Calculated properties

Calculations on Zn2Ti5N4 in P-3m1 with r2SCAN meta-GGA yield a K0 of 188 GPa. Calculations on Na2Ti3O7 in P21/m with r2SCAN meta-GGA yield a V/N of 12 A^3/atom. When it is measured, the volume is 12.16 Å³/atom (diffraction).